DFT results

## chromium phosphorus tetrasulfide [C2/m, #12]
M06-2X results
maximum site-projected spin moment: 3.161 μ_B
experimental value: ordered moment = 2.8 μB (for Cr, 3 K, neutron powder diffraction)

## delafossite CoO2Pd, ruthenium atom occupying a palladium lattice site (RuPd), 1-in-7 replacement
HSE06 results
remark: doubtful: differences from other cells or methods may come from unequal k-meshes, smearings or other settings
maximum site-projected spin moment: 1.523 μ_B

## AlCsF4H4O2 [C2/c, #15], neutral hydrogen vacancy (VH) (site 2 of 2), 24-atom simulation cell
HSE12 results
remark: doubtful: differences from other cells or methods may come from unequal k-meshes, smearings or other settings
maximum site-projected spin moment: 0.769 μ_B

## manganese disulphide, sheet
r2SCAN+rVV10 results
maximum site-projected spin moment: 3.103 μ_B

## F6MoNa [Fm-3m, #225], (0 0 1) surface plane, 8.4 Å thick
SOGGA results
maximum site-projected spin moment: 0.820 μ_B

## Ba2O6RuTi [P4/mmm, #123]
HSE06 results
maximum site-projected spin moment: 1.245 μ_B

## Cl6K2NaU [Fm-3m, #225]
PBEsol+SOC results
maximum site-projected spin moment: 2.465 μ_B
magnitude of the largest atomic orbital magnetic moment: 4.402 μ_B

## molybdenum trichloride oxide [C2, #5]
r2SCAN results
remark: doubtful: the result may have an error that comes from the set-up or the analysis
maximum site-projected spin moment: 0.466 μ_B

## PbFCl-type gadolinium oxide chloride, (1 0 0) surface plane, 7.8 Å thick
HSE06 results
maximum site-projected spin moment: 6.849 μ_B

## 2H-stannic sulfide [P-3m1, #164], bismuth atom occupying a tin lattice site (BiSn), 1-in-9 replacement
r2SCAN+rVV10 results
maximum site-projected spin moment: 0.085 μ_B

## MnSe3V [Pm, #6], neutral manganese vacancy (Vac_Mn), 30-atom simulation cell
HSE06 results
maximum site-projected spin moment: 4.026 μ_B

## F2MgMnO8P2V [P-1, #2], neutral phosphorus vacancy (Vac_P), 30-atom simulation cell
CAM-B3LYP results
remark: doubtful: the result may have an error that comes from the set-up or the analysis
maximum site-projected spin moment: 3.179 μ_B

## HgC4N2H4Br2 [C2/m, #12], neutral carbon vacancy (VC), 26-atom simulation cell
rVV10 results
maximum site-projected spin moment: 0.449 μ_B

## La3MoO6 [R-3, #148], neutral copper in an interstitial position (Cu_i), 40-atom simulation cell
r2SCAN results
remark: not the ground state
maximum site-projected spin moment: 1.959 μ_B

## Bi2F8Ni [C2/m, #12]
BEEF-vdW results
remark: not the ground state
maximum site-projected spin moment: 1.708 μ_B

## CsO4OsRb2 [I-4m2, #119]
r2SCAN results
maximum site-projected spin moment: 0.467 μ_B

## Br6MnV2 [C2/m, #12]
SOGGA results
remark: not the ground state
maximum site-projected spin moment: 4.425 μ_B

## CoC4N6 [P42/mnm]
rev-vdW-DF2 results
maximum site-projected spin moment: 0.858 μ_B
experimental value: CoC4N6 (Pnnm): ordered moment = 2.67 μB (for Co, neutron powder diffraction)

## Cl3HMn [P-1, #2], sheet, number of layers: 2
HSE06 results
remark: not the ground state
maximum site-projected spin moment: 4.590 μ_B

## Ba2Bi2NiO12Te2 [R-3, #148]
HSE06 results
maximum site-projected spin moment: 1.757 μ_B

## nickel(II) aluminate [I4_1/amd, #141]
HSEsol results
maximum site-projected spin moment: 1.743 μ_B

## CaMnP2Rh [I-4m2, #119], (1 0 0) surface plane, 3.9 Å thick
MS-B86bl results
maximum site-projected spin moment: 3.639 μ_B

## ClCuH3O3Zn [P2_1/m, #11]
r2SCAN results
maximum site-projected spin moment: 0.698 μ_B

## Cr3Mn3O8 [C2/m, #12]
N12 results
remark: not the ground state; doubtful: the moment doesn't fit the electron count, so bands are partly filled on this k-mesh
maximum site-projected spin moment: 4.308 μ_B

## beta-B4FeO7
r2SCAN+rVV10 results
maximum site-projected spin moment: 3.508 μ_B

## Rb2NaRuF6 [Fm-3m]
HSE06 results
maximum site-projected spin moment: 0.863 μ_B

## Ba2MnO6U [Fm-3m, #225]
PBEsol results
maximum site-projected spin moment: 3.734 μ_B

## cubic La2O3 [Ia-3], W substituting for La (site 1 of 2), 1 in 16
HSE06 results
remark: doubtful: differences from other cells or methods may come from unequal k-meshes, smearings or other settings
maximum site-projected spin moment: 1.794 μ_B

## FeLiO6Si2 pyroxene [C2/c, #15], (0 0 1) surface plane, 9.9 Å thick
r2SCAN+rVV10 results
remark: not the ground state
maximum site-projected spin moment: 3.957 μ_B

## Mn2O7PV [Cm, #8]
r2SCAN results
maximum site-projected spin moment: 4.193 μ_B

## HfMnO4 [P2/c, #13]
revTPSS results
remark: not the ground state
maximum site-projected spin moment: 2.666 μ_B

## MgFePO5 [P1]
LDA results
maximum site-projected spin moment: 3.918 μ_B